First-principles data

Within TASK, BaLa2Nb2O9 (I4/mmm) is found to have an electron effective mass of 0.48 electron masses.

TaLaSr2O6 (C2/m, #12) (-3% isotropic strain within the (001) plane) was studied in HSE06, where its lattice constant a equals 9.894 Å, its lattice constant b equals 5.797 Å, its lattice constant c equals 6.053 Å, its density equals 6.685 g/cm³, its mean distance to the nearest neighbour equals 2.128 Å and its shortest distance from La to its first shell of neighbours equals 2.355 Å.

Rh7Zn (Fm-3m) was studied in HSE06, where its bulk modulus equals 266 GPa.

Within r2SCAN, C49 zirconium disilicide (20 GPa) is found to have a volume of 14.8 Å³ per atom. As measured, ZrSi2 (Cmcm) at ambient pressure has a volume of 16.79 Å³/atom (diffraction).

Within HSE06+D3, Si2H2Cl4 (P2_1/c, #14) (3 GPa) is found to have a longest distance from Si to its first shell of neighbours of 1.465 Å and a change in volume of -22.22 %.

CdNiC6N6 (Fm-3m, #225) was studied in MACE-MPA-0 (machine-learned potential), where its formation energy equals 0.40 eV per atom.

B11 TiAu (P4/nmm) (+3% biaxial strain in the (110) plane, other dimensions held) was studied in r2SCAN+rVV10, where its density of states within about 0.2 eV of the Fermi level equals 0.533 states/eV per atom and its mean Fermi velocity equals 4.060 10⁵ m/s.

1T-Lu2CCl2 was studied in MACE-MPA-0+D3(BJ) (machine-learned potential), where its formation energy equals -1.76 eV per atom.

Within r2SCAN+D3(BJ)-ATM, Ti3Zr3CN2 (P31m, #157) is found to have a magnetic moment of 0.20 μB per atom.

Tl2S (thallium(I) sulfide) (P-3m1, #164) (fixed Tl2Se cell) was studied in HSE06, where its theoretical band gap equals 0.75 eV. In experiments on unstrained Tl2S (R-3), the band gap is 1.0 eV (approximate).

AuPd2V (P4/mmm, #123) was studied in MS-B86bl, where its density of states within about 0.2 eV of the Fermi level equals 0.851 states/eV per atom and its mean Fermi velocity equals 4.299 10⁵ m/s.

Within r2SCAN, PtHfGe (Pnma, #62) (+1.5% isotropic strain within the (010) plane) is found to have a theoretical band gap of 0.00 eV.

CdAg2GeSSe3 (Amm2, #38) was studied in r2SCAN, where its electron effective mass equals 0.08 electron masses.

Within LDA, SnAuSb (P3m1, #156) (remark: doubtful: it includes the strain energy of another functional's geometry) is found to have a formation energy of -0.11 eV per atom.

MnNa2F6 (P-31m, #162) (ferromagnetic (11-20) planes stacked antiferromagnetically) was studied in r2SCAN, where its largest spin moment on one atom equals 2.575 μB and its energy relative to the ferromagnetic start equals -0.12 meV per Mn atom.

Within r2SCAN, akimotoite (magnesium metasilicate) (R-3, #148) is found to have a theoretical smallest direct gap of 7.220 eV. As measured, MgSiO3 (enstatite, Pbca) has a band gap of 8.8 eV (300 K, normal-incidence specular reflectance).

Mo (molybdenum) ((111) plane strained biaxially by -2.25%, remaining dimensions unchanged) was studied in r2SCAN-L, where its density of states within about 0.2 eV of the Fermi level equals 0.604 states/eV per atom, its mean Fermi velocity equals 8.160 10⁵ m/s, its energy relative to the unstrained cell equals 32.28 meV/atom and its mean in-plane stress, positive in tension equals -15.05 GPa.

Within PBEsol, Ir2Au3PtFe2 (Pmmm, #47) is found to have a density of states within about 0.2 eV of the Fermi level of 1.015 states/eV per atom, a spin polarisation near the Fermi level of -49.14 %, a largest spin moment on one atom of 3.150 μB, a magnetocrystalline anisotropy (positive for an easy axis) of 1.129 meV/atom, a magnetocrystalline anisotropy per volume (positive for an easy axis) of 12.20 MJ/m³ and an orbital moment of the most magnetic element of 0.078 μB.

Within rev-vdW-DF2+SOC, Mn6CAs2 (P-31m, #162) (10 GPa) is found to have a theoretical band gap of 0.00 eV.

Within HSE06+D3(BJ), BiInSb2S3Te3 (Cm, #8) (67% unlike-species pairs, Cm ordering) (remark: doubtful: it includes the strain energy of another functional's geometry) is found to have an energy relative to the Pm order of 4.699 meV/atom.

Within PET-MAD-S 1.6+D3(BJ) (machine-learned potential), CsMg2Cd2As3 (P4mm) is found to have a bulk modulus of 31 GPa.

Within PBEsol, W2PbBa3O6F8 (P1, #1) is found to have a theoretical band gap of 3.48 eV.

Within PBEsol, Nb4TiC4 (I4/m, #87) is found to have an elastic constant C33 of 552.8 GPa, an elastic constant C44 of 132.4 GPa, a Poisson's ratio (Hill average) of 0.235, a longitudinal speed of sound in a polycrystal of 7.914 km/s, a transverse speed of sound in a polycrystal of 4.660 km/s and an elastic Debye temperature of 671.9 K.

Within M06-HF, ZrLa2MgO6 (R-3, #148) ((0001) plane strained biaxially by +1.5%, remaining dimensions unchanged) is found to have a theoretical smallest direct gap of 13.07 eV and a median energy of the optical transitions of 17.71 eV.